Ca<sub>3</sub>CoC<sub>4</sub> (space group C2/m, no. 12), -0.5% (100) biaxial strain
functional: PBEsol
calculated energy band gap: 0.00 eV

Ta2NbMo3 (space group R-3m)
functional: PET-OMAD-S (machine-learned potential)
bulk elastic modulus: 214 GPa

CGe<sub>3</sub> (space group P-4m2, no. 115)
functional: WC
formation energy per atom: 0.53 eV/atom

Sn<sub>2</sub>PtS<sub>4</sub>Se<sub>2</sub> (space group C2/m, no. 12), -0.5% (100) biaxial strain
functional: r2SCAN+D3(BJ)
total energy per atom referenced to zero strain: 0.253 meV atom⁻¹
direction-averaged in-plane stress σ<sub>ip</sub> (positive for tension): -0.359 GPa

A15 Zr<sub>3</sub>Au (space group Pm-3n, no. 223)
functional: PET-OMat-S (machine-learned potential)
maximum phonon frequency at Γ (simulation cell): 231.1 cm^-1

wurtzite BeSe
functional: rev-vdW-DF2
formation energy per atom: -0.83 eV/atom

MoPt<sub>3</sub> (space group Pmmn, no. 59), under biaxial strain of +1.6% in the (100) plane, other dimensions fixed
functional: PBEsol
lowest ω<sub>opt</sub>(Γ) (< 0 if imaginary): 82.84 cm^-1

ordered Mg<sub>0.25</sub>Cd<sub>0.25</sub>Zn<sub>0.5</sub>Te (space group P3m1, no. 156)
functional: PET-OMat-S+D3(BJ) (machine-learned potential)
elastic stiffness coefficient c<sub>44</sub>: 12.85 GPa
Poisson's ratio ν<sub>H</sub> in the Hill approximation: 0.336
isotropic aggregate V<sub>P</sub>: 3.487 km/s
transverse elastic wave velocity in the polycrystal: 1.733 km/s
Debye temperature from elastic constants: 184.3 K

CuAu-ordered CuInS2 (space group P-4m2)
functional: BEEF-vdW
remark: without LO-TO splitting
highest phonon wavenumber at q = 0 (without LO–TO splitting): 281 cm^-1
expt.: CuInS2 (I-42d): highest zone-centre phonon 328 cm⁻¹ (infrared spectroscopy)

Cs<sub>2</sub>HfBr<sub>5</sub>I (space group I4mm, no. 107), -1% [110] uniaxial strain
functional: PET-OMat-S (machine-learned potential)
total energy per atom referenced to zero strain: 0.106 meV atom⁻¹
σ<sub>uniaxial</sub> (tensile > 0): -0.084 GPa

RhAuSn<sub>2</sub> (space group P-3m1, no. 164)
functional: r²SCAN
N(E) within ~0.2 eV of E<sub>F</sub>: 0.416 states/eV per atom
Drude plasma energy ħω_p averaged over directions: 6.888 eV
Drude ħω_p (ab-plane component): 7.636 eV
ħω_p,c: 5.072 eV
orientationally averaged ρλ figure of merit: 10.29 10⁻¹⁶ Ω m²
in-plane ρ<sub>0</sub> × λ (⊥ c): 8.383 10⁻¹⁶ Ω m²

Na4H4TeS3 (space group Cm)
functional: r²SCAN
hole effective mass m<sub>h</sub>* harmonically averaged over directions: 1.002 m_0

SbAlO3 (space group R3m)
functional: r2SCAN+D3(BJ)
one-third of the trace of the high-frequency dielectric tensor: 4.732
mean long-wavelength refractive index: 2.175
refractive index difference n<sub>e</sub> − n<sub>o</sub>: -0.122

W<sub>10</sub>AgAu (space group C2/m, no. 12)
functional: PBEsol
N(E) within ~0.4 eV of E<sub>F</sub>: 0.669 states/eV per atom
VRH shear modulus G: 70.23 GPa
modulus of elasticity (Hill average): 194.7 GPa
Poisson's ratio ν<sub>H</sub> in the Hill approximation: 0.386
isotropic aggregate V<sub>P</sub>: 4.507 km/s
transverse elastic wave velocity in the polycrystal: 1.940 km/s

Mg2ZnCdSe4 (space group Cm)
functional: r²SCAN
minimum distance from Se to its nearest neighbors: 2.457 Å
longest Se–X distance (X = first-shell neighbor): 2.654 Å

MgTiRhTl (space group F-43m, no. 216)
functional: PBEsol
remark: doubtful
one-third of the trace of the high-frequency dielectric tensor: 26.87
mean long-wavelength refractive index: 5.184

TaMoRhPt (space group Pmmm, no. 47)
functional: PBEsol
N(E) within ~0.2 eV of E<sub>F</sub>: 0.528 states/eV per atom
average band velocity magnitude at E<sub>F</sub>: 6.194 10⁵ m/s
VRH shear modulus G: 149.2 GPa
modulus of elasticity (Hill average): 381.5 GPa
Poisson's ratio ν<sub>H</sub> in the Hill approximation: 0.278
isotropic aggregate V<sub>P</sub>: 5.536 km/s

CuGa<sub>3</sub>Sb<sub>2</sub>Te<sub>2</sub> (space group P-4m2, no. 115)
functional: r²SCAN
calculated E<sub>g</sub> (direct): 0.158 eV

ReRh2Al3 (space group P4/mmm)
functional: HSE06
calculated energy band gap: 0.00 eV

ZrAuAl<sub>2</sub> (space group P4/mmm, no. 123)
functional: PBEsol
V/N: 17.1 A^3/atom

Ga<sub>2</sub>Al<sub>2</sub>BP<sub>5</sub> (space group R3m, no. 160), constrained to the Ga<sub>2</sub>Al<sub>2</sub>BAs<sub>5</sub> lattice
functional: optB88-vdW
calculated energy band gap: 0.74 eV

Cu<sub>2</sub>ZnSnO<sub>4</sub> (space group C2/m, no. 12)
functional: HSEsol
calculated E<sub>g</sub> (direct): 2.006 eV

Ba<sub>3</sub>La<sub>4</sub>O<sub>9</sub> (space group R-3, no. 148)
functional: MACE-MPA-0 (machine-learned potential)
bulk elastic modulus: 87 GPa

SrPtO<sub>3</sub> (space group Cmcm, no. 63)
functional: HSE06
calculated energy band gap: 2.75 eV